According to MACE-MPA-0 (machine-learned potential), Fe3Ge (Pm-3m, No. 221) has a V/N of 12.2 Å^3/atom. When Fe3Ge (P63/mmc) is measured, the volume is 12.21 Å³/atom (diffraction).

According to rev-vdW-DF2, TaSn2S3Te3 (Cm, No. 8) has a V/N of 27.2 Å^3/atom.